Computed values

Compound; Space group; Case; Method; Average volume per atom [Å3/atom]; measured
Co3Fe2Mn; #10; -; PET-OMat-S (machine-learned potential); 10.4; -
Ge2BiSbTe5; Cm; -; DFT (PBEsol); 30.6; -
ZnTeO4; P2/c; +2.4% biaxial strain in the (010) plane; DFT (PBEsol); 11.5; -
Cs3FH2; #71; -; SevenNet-l3i5 (machine-learned potential); 33.2; -
BaInAl3; F222; -; HSE06 hybrid DFT; 25.0; -
ordered InP0.6As0.4; #160; -; GFN1-xTB (tight binding); 27.1; -
Al3As3InP; #25; -; r2SCAN meta-GGA; 23.5; -
HfSe2Te2Ti; #6; -; vdW-DF-C09; 24.9; -
IrPtSi; #129; -; r2SCAN meta-GGA; 14.9; -
As2CdGe; #5; -; r2SCAN meta-GGA; 25.4; -
BBaIr2P; #107; -; vdW-DF; 19.5; -
BCV2; #38; -; r2SCAN+rVV10; 8.5; -
CrCu3; Pm-3m; -; HSE06 hybrid DFT; 13.2; -
VAu5; P2/m; +1.5% biaxial strain in the (001) plane; HSE06 hybrid DFT; 17.6; -
GeMg2Se4; #227; -; BLYP; 25.1; -
TiS; P63/mmc; -2.4% uniaxial strain along [1-100]; vdW-DF2; 16.1; unstrained TiS (P63/mmc): volume = 15.18 Å³/atom (diffraction)
CGeSi10; #156; -1% biaxial strain in the (0001) plane; MACE-MPA-0 (machine-learned potential); 18.8; -
Sn2TiO4; P-3m1; -; CAM-B3LYP; 17.2; -
GaOF; R3m; at 6 GPa; HSE06+D3; 10.5; -
wolframite-type MgMoO4; -; at 6 GPa; r2SCAN+D3(BJ); 10.4; MgMoO4 (C2/m) at ambient pressure: volume = 13.23 Å³/atom (293 K, diffraction)
CaCu2Pb2Sc; #164; -; MACE-MPA-0 (machine-learned potential); 22.4; -
BaPdTe2; #119; -; SCAN+rVV10; 30.1; -
Cd6S3SeTe2; #156; -; DFT-LDA; 27.8; -
Zr3Zn; I4/mmm; -; DFT-LDA; 19.1; -
Sn; Cmcm; -; PET-OMAD-S (machine-learned potential); 37.6; Sn (I41/amd): volume = 27.06 Å³/atom (298 K, diffraction)
YAl3Hf2N4; Cm; -; rVV10; 13.4; -
RuSn; Pm-3m; -; r2SCAN+rVV10; 16.4; -
GeO; #225; -; MACE-MPA-0 (machine-learned potential); 13.7; -
GaLaZn; #12; -; DFT (PBEsol); 21.6; -
Al2As2GaP; #156; +1.2% biaxial strain in the (0001) plane; GFN1-xTB (tight binding); 22.5; -
H2PtRb; #63; -; HSEsol; 20.2; -
FeKO3; #146; -; DFT (PBEsol); 12.9; -